hexagonal LiO, -1.5% isotropic strain within the (112̄0) plane by PBEsol → unit-cell parameter a 3.095 Å, cell parameter along the c axis 7.445 Å, theoretical density 2.440 g cm⁻³, mean distance to the closest neighbouring atom 1.771 Å, distance from lithium to the closest atom in its first coordination shell 1.944 Å, d_max from Li to its first coordination shell 2.117 Å; vs experiment: unstrained LiO (hexagonal, P63/mmc): density = 2.31 g/cm³ (298 K); unstrained LiO (P63/mmc): a = 3.183, c = 7.726 Å (diffraction)
zinc blende GaAs (No. 216), -1% strain applied along the [110] axis by PBEsol → theoretical density 5.319 g cm⁻³, mean distance to the closest neighbouring atom 2.444 Å, distance from arsenic to the closest atom in its first coordination shell 2.444 Å, d_max from As to its first coordination shell 2.451 Å, average lateral strain 0.207 %; vs experiment: unstrained GaAs (F-43m): density = 5.32 g/cm³ (semi-insulating)
zinc blende BP, -2.4% strain applied along the [111] axis by PBE → elastic strain energy 8.944 meV per atom, axial stress under uniaxial loading (tensile positive) -10.13 GPa
AlBP₂ (No. 156), -1.5% strain applied along the [11̄00] axis by PBEsol → average lateral strain 0.267 %
B₂NP (No. 8), +1.5% [010] uniaxial strain, lateral dimensions fixed by r2SCAN+D3(BJ) → elastic strain energy 3.665 meV per atom, axial stress under uniaxial loading (tensile positive) 8.566 GPa
TaTiRu₂ (No. 123) by MACE-MPA-0 (machine-learned potential) → K_0 225 GPa
ordered Hf₀.₂₅Ti₀.₇₅NiSn (No. 215) by PBEsol → longitudinal acoustic velocity (polycrystalline average) 5.373 km s⁻¹, transverse wave speed c_T in a polycrystalline solid 3.026 km s⁻¹, θ_D from the mean sound velocity 387.9 K
L12 TaIr3 (Pm-3m) by LDA → cell volume per atom 14 Å³/atom; vs experiment: volume = 14.67 Å³/atom (diffraction)
LuN (No. 225) by PBEsol → density of states within about 0.2 eV of the Fermi energy 0.042 states/eV per atom, G_H 153.0 GPa, Young's modulus E in the Hill approximation 360.0 GPa, elastic constant C11 400.8 GPa, elastic constant C12 77.74 GPa, elastic constant C44 147.6 GPa
W₂IrPt (No. 25) by r2SCAN → density of states within about 0.2 eV of the Fermi energy 0.448 states/eV per atom, average Fermi velocity 5.832 10⁵ m/s, G_H 191.6 GPa, Young's modulus E in the Hill approximation 484.2 GPa, free-carrier plasma energy averaged over all directions 5.503 eV, product of resistivity and electron mean free path, averaged over directions 10.41 10⁻¹⁶ Ω m²
TiCuAl (No. 107) by r2SCAN (remark: doubtful: it includes the strain energy of another functional's geometry) → E_f -0.3 eV per atom
V (Im-3m), at 3 GPa by PBEsol → elastic constant C44 22.59 GPa, ν_H 0.416, longitudinal acoustic velocity (polycrystalline average) 6.258 km s⁻¹, transverse wave speed c_T in a polycrystalline solid 2.379 km s⁻¹, θ_D from the mean sound velocity 343.7 K; vs experiment: V (Im-3m) at ambient pressure: Poisson's ratio = 0.365 (isotropic); V (bcc, Im-3m) at ambient pressure: longitudinal speed of sound = 6000 m/s, transverse speed of sound = 2.756 km/s (polycrystal, powder-sintered, textured), Debye temperature = 380 K (calorimetric); V (cubic, Im-3m) at ambient pressure: C44 = 44.83 GPa (single crystal, 100 K)
KO₃Br (No. 160) by PBEsol+D3(BJ) → cell volume per atom 16 Å³/atom; vs experiment: volume = 16.95 Å³/atom (diffraction)
ordered In₀.₅Ga₀.₅N (No. 122) by LDA → cell volume per atom 13 Å³/atom
Nb₂CSn MAX phase (No. 194) by PBEsol → density of states within about 0.2 eV of the Fermi energy 0.425 states/eV per atom
K₂PdC₂ (No. 164), +1.5% [0001] uniaxial strain, lateral dimensions fixed by PET-OMAD-S (machine-learned potential) → elastic strain energy 4.132 meV per atom, axial stress under uniaxial loading (tensile positive) 3.660 GPa